At the DFT-HSE06 level, Co4P6N12O (I-43m) (remark: not the ground state) shows a net moment of 0.52 μB per atom.

According to SevenNet-0 (machine-learned potential), terbium(III) oxide (P-3m1, No. 164) (biaxial ε<sub>∥</sub> = +1%, (0001) plane) has a volume of 14.1 Å³ per atom. Experiment gives unstrained Tb2O3 (C2/m) a volume of 14.19 Å³/atom (diffraction).

According to LAK, O3-NaRhO2 (R-3m) (remark: doubtful: it includes the strain energy of another functional's geometry) has an energy of formation of -1.53 eV per atom.

According to DFT-PBEsol, Pb<sub>2</sub>SnSiP<sub>4</sub> (I-4, No. 82) (remark: doubtful: the gap is so narrow that the bands may be inverted) has a hole mass (harmonic mean over directions) of 0.527 m_e.